Calculated properties

K2Hg3Sn2S8 (Aea2)
functional: revPBE+D3
lattice parameter a: 19.568 Å
length of lattice vector b: 9.905 Å
lattice constant c: 8.244 Å
measured: a = 19.563, b = 9.853, c = 8.467 Å (293 K, diffraction, on the paper's own axes)